First-principles data

In experiments on CO2 (Pa-3) at ambient pressure, the volume is 14.82 Å³/atom (150 K, diffraction). At the HSE06+D3 level, carbon dioxide (CO$_{2}$) in P4$_{2}$/mnm (under an applied pressure of 8 GPa) shows a mean atomic volume of 10.6 Å³ per atom. At the RS-DDH level, C$_{4}$H$_{6}$I$_{2}$N$_{2}$Zn in Cmcm (under an applied pressure of 2 GPa) shows a calculated smallest direct gap of 6.224 eV. According to DFT-PBEsol, Ru$_{6}$Ge$_{2}$Si in P$\bar{6}$2m has a density of states N(E) averaged over approximately E$_{F}$ ± 0.2 eV of 1.245 states/eV per atom. At the SG4 level, ZrTa$_{5}$B$_{6}$ in C2/m (-1% (001) biaxial strain) shows a density of states N(E) averaged over approximately E$_{F}$ ± 0.4 eV of 0.207 states/eV per atom, an energy relative to the unstrained structure of 3.883 meV/atom and a ⟨σ$_{∥}$⟩ (tension positive) of -5.065 GPa. At the DFT (r2SCAN) level, La$_{3}$Cu$_{3}$Sb$_{4}$ in I$\bar{4}$3d (-1.5% (110) biaxial strain) shows a mean atomic volume of 23.7 Å³ per atom. At the PET-OMat-S (machine-learned potential) level, PdNi$_{3}$S$_{4}$ in P$\bar{4}$3m shows a compression modulus of 49 GPa. According to PET-MAD-S 1.6 (machine-learned potential), Ca$_{4}$ZnTe$_{4}$S in Immm has a compression modulus of 44 GPa. According to PET-OMat-S (machine-learned potential), Hf4CrN5 in R-3m has a polycrystalline shear modulus in the Voigt-Reuss-Hill approximation of 139.3 GPa, a Young's modulus (Voigt–Reuss–Hill average) of 352.1 GPa, a C11 of 441.4 GPa, a C12 of 152.3 GPa, a C13 of 171.8 GPa and a C33 of 363.6 GPa. According to DFT (r2SCAN), Al$_{3}$InP$_{4}$S$_{12}$Se$_{4}$ in P1 has a strong-absorption edge at α = 10 × 10⁴ cm⁻¹ of 3.405 eV, an optical reflectivity at a wavelength of 589 nm of 19.09 %, an index of refraction n for 589 nm light of 2.551, an extinction coefficient at 589 nm of 0.000, an index of refraction n for 193 nm light of 2.257 and an extinction coefficient at 193 nm of 1.494. According to EAM (force field), Co$_{5}$Pd$_{3}$ in R3m (under an applied pressure of 2.5 GPa) has a mean atomic volume of 12.6 Å³ per atom. At the DFT-PBEsol level, Co$_{3}$Ru$_{7}$ in C2/m shows a mass density of 11.85 g/cm³, a nearest-neighbor distance averaged over all atoms of 2.570 Å, a lattice parameter along the a axis of 13.26 Å, a cell parameter along the b axis of 3.669 Å, a unit-cell edge length c of 5.200 Å and a β angle of the conventional unit cell of 101.3 degrees. According to hybrid DFT (HSE06), YGa in Cmcm (+1% [100] uniaxial strain) has a calculated E$_{g}$ of 0.00 eV. According to DFT (LDA), CaPbY$_{4}$O$_{8}$ in F$\bar{4}$3m has an enthalpy of formation of -3.42 eV atom⁻¹. At the r²SCAN+D3(BJ) level, C$_{5}$N$_{4}$ in R3c (+3% (11$\bar{2}$0) biaxial strain) shows a median energy of optical transitions of 8.575 eV. Experiment gives Ca3SiO (Pnma) at ambient pressure a volume of 20.98 Å³/atom (diffraction). At the DFT-PBEsol level, orthorhombic inverse perovskite Ca$_{3}$SiO in Pnma (under an applied pressure of 3 GPa) shows a mean atomic volume of 19.5 Å³ per atom. According to HSE06+D3(BJ), C12H12N2Te2 in P-1 (at 8 GPa) has a calculated E$_{g}$ of 1.63 eV. At the DFT (LDA) level, iron disilicide (FeSi$_{2}$) in Fm$\bar{3}$m (applied [110]–[001] shear of +1.5%) shows a density of states N(E) averaged over approximately E$_{F}$ ± 0.2 eV of 0.859 states/eV per atom and an average Fermi velocity of 4.106 10⁵ m/s. According to hybrid DFT (HSE06), CoIrAg$_{14}$ in Cmmm has a calculated E$_{g}$ of 0.00 eV. At the vdW-DF2 level, GeSnS$_{2}$Te$_{2}$ in P$\bar{3}$m1 (keeping the HfSnS$_{2}$Te$_{2}$ lattice) shows a density of states N(E) averaged over approximately E$_{F}$ ± 0.2 eV of 0.645 states/eV per atom. At the HSE06+D3(BJ) level, C52H46O4 in P-1 shows a calculated smallest direct gap of 2.656 eV. According to DFT-PBEsol, orthorhombic LaInHgS₃ in Cmcm (+1% uniaxial strain along [100]) has a calculated E$_{g}$ of 0.62 eV. At the hybrid DFT (HSE06) level, Y$_{4}$NO$_{3}$ in Pm$\bar{3}$m shows a density of states N(E) averaged over approximately E$_{F}$ ± 0.2 eV of 0.228 states/eV per atom, a polycrystalline shear modulus in the Voigt-Reuss-Hill approximation of 107.0 GPa, a Young's modulus (Voigt–Reuss–Hill average) of 264.8 GPa, a C11 of 355.5 GPa, a C12 of 74.09 GPa and a C44 of 89.04 GPa. According to hybrid DFT (HSE06), NbV3Mo2Si2 in Pmm2 has a calculated E$_{g}$ of 0.00 eV. When unstrained CdSnAs2 (chalcopyrite, I-42d) is measured, the band gap is 0.26 eV (0 K). According to mTASK, chalcopyrite cadmium tin diarsenide (under biaxial strain of +1.5% in the (110) plane, other dimensions fixed) has a calculated smallest direct gap of 0.311 eV.